Calculated properties

DFT (PBE) predicts that divanadium pentasulfide (space group I4/mmm, #139) has an enthalpy of formation of -0.34 eV atom⁻¹.

DFT-LDA predicts that a sheet of TaNbSe2S2I4 (+1.5% uniaxial strain in its plane, at right angles to a shortest lattice vector) has a CBM depth below vacuum of 3.96 eV.

rVV10 gives Y2PF3 (space group Cmmm, #65) (at 6 GPa) a harmonic average of the effective mass of holes over crystal directions of 1.920 m_e.

rev-vdW-DF2 predicts that HfSnTe4 (space group P3m1) has an average DOS within approximately ±0.2 eV of the Fermi level of 0.381 states/eV per atom.

vdW-DF-cx gives ZnGeO2 (space group P4/nmm, #129) an average DOS within approximately ±0.2 eV of the Fermi level of 0.144 states/eV per atom.

DFT (PBE) gives In2GaAlN4 (indium gallium aluminum nitride) (space group Ama2, #40) an E − E(I-4 ordering) of 27.51 meV per atom.

Experiment gives unstrained TiN (B1, Fm-3m) a density of 5.39 g/cm³ (298 K, composition about TiN0.97). DFT (PBE) gives osbornite (titanium mononitride) (+1% biaxial strain in the (001) plane) a crystal density of 5.265 g/cc, an average nearest-neighbor distance of 2.117 Å, a shortest bond length from N to its first coordination sphere of 2.117 Å, a longest center-to-vertex distance in the N coordination polyhedron of 2.147 Å and an ε⊥ (normal to the (001) plane) of -0.392 %.

PET-MAD-S 1.6 (machine-learned potential) gives ZrTi3Si4 (zirconium titanium silicide) (space group Cc, #9) (-0.75% biaxial strain in the (001) plane) an E(ε) − E(0) of 1.664 meV per atom and a mean biaxial stress (tension positive) of -2.292 GPa.

PET-OMat-S (machine-learned potential) predicts that lonsdaleite (carbon) (remark: doubtful: it includes the strain energy of another functional's geometry) has a total energy with respect to the R-3m structure of 138.1 meV per atom.

SCAN gives Ruddlesden-Popper Sr2HfO4 (space group I4/mmm, #139) a harmonic average of the effective mass of holes over crystal directions of 1.513 m_e.

DFT-LDA predicts that MoSSe (space group P63mc, #186) has a cell volume per atom of 18.0 Å3/atom.

Experimentally, SrZrO3 (Pnma) has a volume of 13.79 Å³/atom (diffraction). SevenNet-l3i5+D3(BJ) (machine-learned potential) predicts that cubic strontium zirconium oxide has a cell volume per atom of 14.6 Å3/atom.

PET-OMat-S (machine-learned potential) predicts that cubic CsPbBr3 (space group Pm-3m) (+3% biaxial strain in the (111) plane, other dimensions held) has an E(ε) − E(0) of 9.058 meV per atom and a mean biaxial stress (tension positive) of 1.050 GPa.

As measured, unstrained ZnO (P63mc) has a volume of 11.90 Å³/atom (293 K, diffraction). Tersoff (force field) gives wurtzite ZnO (space group P63mc) (-2% uniaxial strain along [0001]) a cell volume per atom of 11.7 Å3/atom.

r2SCAN meta-GGA predicts that the Mo-Ir compound MoIr (space group R-3m, #166) has an enthalpy of formation of -0.12 eV atom⁻¹.

DFT (PBE) predicts that Ta2NbVO10 (tantalum niobium vanadium oxide) (space group Pm, #6) has an enthalpy of formation of -2.66 eV atom⁻¹.

DFT (PBE) predicts that In3GaSb4 (indium gallium antimonide) (space group P-43m, #215) has a cell volume per atom of 34.8 Å3/atom.

In the lab, unstrained NaS (β, Li2O2 type, P63/mmc) shows a density of 2.05 g/cm³. In the lab, unstrained NaS (P63/mmc) shows a = 4.494, c = 10.228 Å (X-ray rotation and powder photographs). DFT (PBE) gives beta-NaS (space group P63/mmc) (-1% uniaxial strain along [0001]) a lattice parameter a of 4.513 Å, a unit-cell edge length c of 10.18 Å, a crystal density of 2.038 g/cc, an average nearest-neighbor distance of 2.536 Å, a shortest bond length from S to its first coordination sphere of 2.168 Å and a longest center-to-vertex distance in the S coordination polyhedron of 2.168 Å.

DFT-LDA predicts that AlGa3N2P2 (space group P3m1) (+0.8% biaxial strain in the (0001) plane) (remark: doubtful: it includes the strain energy of another functional's geometry) has an E(ε) − E(0) of 4.212 meV per atom.

DFT (PBE) predicts that the Cu-Pd-Au-Sn compound CuPd2AuSn2 (space group P-3m1, #164) has a lattice parameter a of 4.678 Å, a unit-cell edge length c of 5.599 Å, a crystal density of 11.12 g/cc and an average nearest-neighbor distance of 2.745 Å.

DFT (PBEsol) gives RbSb2 (space group Fd-3m) (remark: doubtful) an enthalpy of formation of -0.25 eV atom⁻¹.

GFN1-xTB (tight binding) predicts that GeSi5 (space group Pm, #6) (+3.6% shear strain between [010] and [001]) has a calculated direct band gap of 0.368 eV.

GFN1-xTB (tight binding) gives SiGe (space group P63/mmc, #194) an average DOS within approximately ±0.2 eV of the Fermi level of 0.493 states/eV per atom, an average electron speed at the Fermi level of 6.287 10⁵ m/s, an isotropic shear modulus μ (Hill approximation) of 34.34 GPa, a Young's modulus (Voigt–Reuss–Hill average) of 92.83 GPa and a total energy with respect to the P-3m1 structure of 366.7 meV per atom.

MS2 gives Sn2GeTe3 (space group P-3m1) (-2% biaxial strain in the (0001) plane) a mean biaxial stress (tension positive) of -1.505 GPa.

MACE-MPA-0 (machine-learned potential) predicts that SnSiO4 (space group F-43m, #216) has a cell volume per atom of 22.9 Å3/atom.

DFT (PBE) predicts that sodium hexafluorophosphate (space group Fm-3m, #225) has a Hill-averaged Poisson ratio of 0.307, a speed of sound (longitudinal, polycrystalline) of 4.684 km s⁻¹, a polycrystalline shear wave velocity of 2.470 km s⁻¹ and a Debye temperature from elastic constants of 331.1 K.

DFT (PBEsol) gives TaNbSe5 (tantalum niobium selenide) (space group I4mm, #107) (at 8 GPa) a cell volume per atom of 24.4 Å3/atom.

DFT (PBEsol) predicts that the Ru-Pt compound Ru7Pt (space group Im-3m, #229) has a DOS spin polarization near EF of 1.68 % and a maximum spin magnetic moment on a single atom of 0.619 μ_B.

As measured, unstrained MgF2 (P42/mnm) has a volume of 10.88 Å³/atom (diffraction). DFT-LDA gives rutile magnesium difluoride (+1% biaxial strain in the (001) plane) a cell volume per atom of 10.9 Å3/atom.

When GaAl3O6 (alloy, R-3c) is measured, the band gap is 7.88 eV (film, XPS energy-loss onset). DFT (PBE) predicts that GaAl3O6 (gallium aluminum oxide) (space group R3, #146) (+3.6% shear strain between [11-20] and [0001]) has a calculated band-gap energy of 4.77 eV.

r2SCAN meta-GGA predicts that V4CN3 (space group Pm-3m, #221) (-3.6% uniaxial strain along [001], other dimensions held) has an average nearest-neighbor distance of 1.984 Å, a shortest bond length from V to its first coordination sphere of 1.984 Å and a longest center-to-vertex distance in the V coordination polyhedron of 2.058 Å.

TASK gives GeSc2SeTe3 (space group Imm2, #44) a calculated direct band gap of 0.893 eV.